According to DFT-HSE06, ZrTaSnSe6 in Cm (remark: doubtful: it includes the strain energy of another functional's geometry) has a formation enthalpy of -0.91 eV/atom.
According to r2SCAN+D4, C22H18B2 in P2_1/c (pressurized to 4 GPa) has an atomic volume of 7.6 Å^3/atom. As measured, C22H18B2 (P21/c) at ambient pressure has a volume of 9.31 Å³/atom (108 K, diffraction).
At the DFT-HSE06 level, Zr4N in Pm-3m shows a formation enthalpy of -0.77 eV/atom.
According to GFN1-xTB (tight binding), Pb6STe5 in C2/m (under biaxial strain of -1% in the (010) plane) has an atomic volume of 28.3 Å^3/atom.
According to SevenNet-0 (machine-learned potential), CuAg7 in I4/mmm (remark: doubtful) has a compression modulus of 93 GPa.
At the DD-RSH-CAM level, K2TlPO4 in Imm2 (under biaxial strain of +0.75% in the (001) plane) shows a calculated electronic band gap of 6.78 eV.
At the DFT-PBEsol level, LaMnSbO6 in P312 (pressurized to 3 GPa) shows a max. atomic spin moment m_s of 2.683 μB, a magneto-crystalline anisotropy energy per atom (positive values indicate an easy axis) of 0.000 meV/atom, a magnetocrystalline anisotropy energy density (positive for an easy axis) of 0.002 MJ/m³ and a local orbital moment on the most magnetic species of -0.022 μB.
At the PET-OMat-S (machine-learned potential) level, Na2SeO4 in Cmcm (+0.75% uniaxial strain along [010]) shows an atomic volume of 14.6 Å^3/atom. When unstrained Na2SeO4 (Fddd) is measured, the volume is 13.94 Å³/atom (diffraction).
At the HSE06+D3 level, ordered Sb2S0.5Se1.5Te in R3m shows an atomic volume of 28.2 Å^3/atom.
According to HSE06+D3, C10H12N2O8S2 in P-1 has a largest H–ligand distance in the first coordination shell of 1.081 Å.
According to vdW-DF2, As2SbTe3 in P-3m1 (remark: doubtful: it includes the strain energy of another functional's geometry) has a formation enthalpy of 0.16 eV/atom.
According to DFT-HSE06, BaLa5S8 in I-4 (remark: without LO-TO splitting) has a highest Γ-point phonon frequency of 273 cm-1.
At the AK13 level, CaCdPH in P6_3mc shows an electron band mass of 0.56 m₀.
According to DFT-PBEsol, GeSiO4 in C2221 (+1.5% biaxial strain in the (010) plane, other dimensions held) has a static dielectric constant of 4.7.
At the mBEEF level, K2NiF4-type Ca2GeO4 in I4/mmm shows an atomic volume of 11.8 Å^3/atom. Experiment gives Ca2GeO4 (Pnma) a volume of 14.46 Å³/atom (295 K, diffraction).
According to rVV10, Ti2Ir2Co2CdGa in P-4m2 has a calculated electronic band gap of 0.00 eV.
According to PET-OMat-S (machine-learned potential), MnFeIr2Co2Ga2 in P-4m2 has an atomic volume of 13.0 Å^3/atom.
At the PET-MAD-S 1.6 (machine-learned potential) level, Li2TcF6 in P-3m1 shows a formation enthalpy of -2.51 eV/atom.
At the DFT-PBEsol level, Sn3Ge6Si5 in R3m shows an atomic volume of 24.1 Å^3/atom.
At the PET-OMat-S (machine-learned potential) level, Ta2V4FeIr in Pm (+1% axial strain along [010] at fixed cross-section) shows an elastic strain energy of 1.694 meV/atom and a uniaxial tensile stress (negative in compression) of 3.717 GPa.
According to PET-OMat-S (machine-learned potential), WB4 in Immm has an atomic volume of 8.6 Å^3/atom. In the lab, WB4 (P63/mmc) shows a volume of 7.42 Å³/atom (diffraction).
At the DFT-PBEsol level, CoNi2Ga3 in P4/mmm (remark: without LO-TO splitting) shows a highest Γ-point phonon frequency of 238 cm-1.
At the DFT (LDA) level, AsPTe3 in C2/m shows a formation enthalpy of 0.06 eV/atom.
At the HSE06+D3 level, CSe in P2_13 (remark: doubtful: two programs disagree under rev-vdW-DF2) shows an atomic volume of 36.7 Å^3/atom.